Simulation summary

LAK gives an atomically thin sheet of CdI2-type hafnium disulfide (3 layers) an electron affinity of 5.02 eV.

PBE gives P_Al⁰ in rhombohedral ordered AlP0.5As0.5 [R-3m, No. 166] (52-atom cell, from the pure elements) a formation energy of 1.06 eV.

PBEsol+D3 predicts that Cd_In in CuAu-ordered In0.5Ga0.5Sb (25% Cd) has a theoretical gap between filled and empty levels of 0.000 eV.

SevenNet-0 (machine-learned potential) gives the (11-20) surface of hexagonal BaBiLi [P-6m2, No. 187] (12.1 Å film) a surface energy of 0.48 J/m2.

PBE predicts that the (11-20) surface of trigonal MoO6SnSr [P312, No. 149] (8.0 Å film) (remark: doubtful: it includes the strain energy of another functional's geometry) has a surface energy of 0.78 J/m2.

PBE gives the (11-20) surface of IrCu [P-6m2] (5.3 Å film) a density of states within about 0.2 eV of the Fermi level of 1.004 states/eV per atom.

PBE predicts that orthorhombic palladium monosilicide has a density of states within about 0.2 eV of the Fermi level of 0.239 states/eV per atom.

r2SCAN predicts that zinc-blende CdTe [F-43m] has a shear modulus (Hill average) of 14.08 GPa, a Young's modulus (Hill average) of 37.84 GPa, an elastic constant C11 of 51.59 GPa, an elastic constant C12 of 34.71 GPa, an elastic constant C44 of 19.85 GPa and a Poisson's ratio (Hill average) of 0.344. In the lab, it shows a shear modulus of 14.2 GPa, a Young's modulus of 36.5 GPa (polycrystal, 298 K, hot-pressed), a C11 of 53.51 GPa (zincblende, 298 K), a C12 of 36.7 GPa (cubic), a C44 of 19.9 GPa (cubic, single crystal) and a Poisson's ratio of 0.41 (zincblende).

HSE06@PBE predicts that trigonal ordered Cd0.75Zn0.25Se [P3m1, No. 156] has a theoretical smallest direct gap of 1.509 eV.

MACE-MPA-0 (machine-learned potential) gives cubic Ca3NSb [Pm-3m, No. 221] a volume of 23.1 Å³/atom. Experimentally, Ca3NSb (Pm-3m) has a volume of 22.87 Å³/atom (diffraction).

PET-MAD-S 1.6 (machine-learned potential) predicts that P substituting for Si (site 5 of 8) in SnGe3Si8 [P3m1] (1 in 24) has a substitution energy of 0.22 eV.

PBE predicts that NaCl-type terbium nitride has a lattice constant a of 4.908 Å, a density of 9.717 g/cm³, a mean distance to the nearest neighbour of 2.454 Å and a shortest distance between two atoms of 2.454 Å. Experiment gives it a = 4.934 Å (NaCl type) and a density of 9.55 g/cm³ (cubic, 298 K).

PBEsol predicts that the (110) surface of tetragonal Al2NiRu [P4/mmm, No. 123] (6.3 Å film) has a mean distance to the nearest neighbour of 2.490 Å, a distance between the film's outermost nuclei of 4.235 Å and a shortest distance between two atoms of 2.415 Å.

PBE predicts that a (100) film of ZrTiO4 (about 8 Å thick, with S for the outermost O) has an ionization energy of 7.27 eV.

PBE+U predicts that cubic BST50 [Fm-3m, No. 225] (remark: doubtful: the cell and its end members may not have kept one structure) has an energy of mixing from SrTiO3 and BaTiO3 in the Pm-3m structure of 7.004 meV/atom.

PET-OMat-S (machine-learned potential) gives rhombohedral Au2BiInSb2 [R3m, No. 160] a volume of 27.2 Å³/atom.

WC predicts that the (110) surface of cubic AlAuGa [F-43m, No. 216] (10.6 Å film) has a work function of 4.58 eV.

LDA predicts that trigonal CdMgO4Zn2 [P3m1, No. 156] has a mean electron effective mass of 0.16 m_e.

r2SCAN+D3(BJ) predicts that P_Se (next to 3 Ti) in trigonal MoSe2Te2Ti [P3m1, No. 156] (1 in 8) has a density of states within about 0.4 eV of the Fermi level of 0.300 states/eV per atom.

PW91 gives the (100) surface of orthorhombic GeSc2SeTe3 [Imm2, No. 44] (14.3 Å film) an electron affinity of 4.25 eV.

HSE06 predicts that the (11-20) surface of hexagonal diamond silicon (5.7 Å film, hydrogen-capped) has a theoretical band gap of 2.95 eV. Measurements on bulk Si (4-layer polytype, P63/mmc) find a band gap of 1.2 eV (optical transmission).

AM05 gives the (100) surface of tetragonal ordered Hf0.5Ti0.5O2 [P-421m, No. 113] (9.4 Å film) an electron affinity of 4.38 eV.

PBE gives FeB-type titanium monosilicide [Pnma, No. 62] a density of states within about 0.4 eV of the Fermi level of 0.396 states/eV per atom.

PBEsol predicts that orthorhombic HfNTi [Cmmm, No. 65] has a density of states within about 0.2 eV of the Fermi level of 0.452 states/eV per atom, a shear modulus (Hill average) of 120.7 GPa and a Young's modulus (Hill average) of 304.6 GPa.

r2SCAN predicts that Cl_Se in orthorhombic SSeZr [Imma, No. 74] (1 in 8) has a substitution energy of -0.79 eV.

LDA gives an atomically thin sheet of monoclinic GeS3Sn [P21/c, No. 14] (2 layers) an electron affinity of 4.32 eV.

HSE06@PBE gives the (001) surface of monoclinic cadmium metastannate [C2/m, No. 12] (14.1 Å film) an ionization energy of 8.19 eV.

r2SCAN gives monoclinic C3Hf2N3Ti4 [C2, No. 5] a lattice constant a of 5.387 Å, a lattice constant b of 9.310 Å and a lattice constant c of 5.388 Å.

PBEsol gives a (100)-oriented slab of AuRbS (about 10 Å thick) an electron affinity of 2.36 eV.

PBEsol gives V_Sb⁰ in cubic gold diantimonide [Pa-3, No. 205] (24-atom cell, Au-rich) (remark: doubtful: it includes the strain energy of another functional's geometry) a formation energy of 2.00 eV.

PBE+D3(BJ) predicts that Bi_Cd in tetragonal cadmium thioaluminate [I41/amd, No. 141] (1 in 4) (remark: doubtful: it includes the strain energy of another functional's geometry) has a substitution energy of 2.79 eV.

PBE predicts that orthorhombic cesium triiodide [Pnma, No. 62] has a volume of 53.3 Å³/atom. Measurements on CsI3 (Pnma) find a volume of 47.45 Å³/atom (diffraction).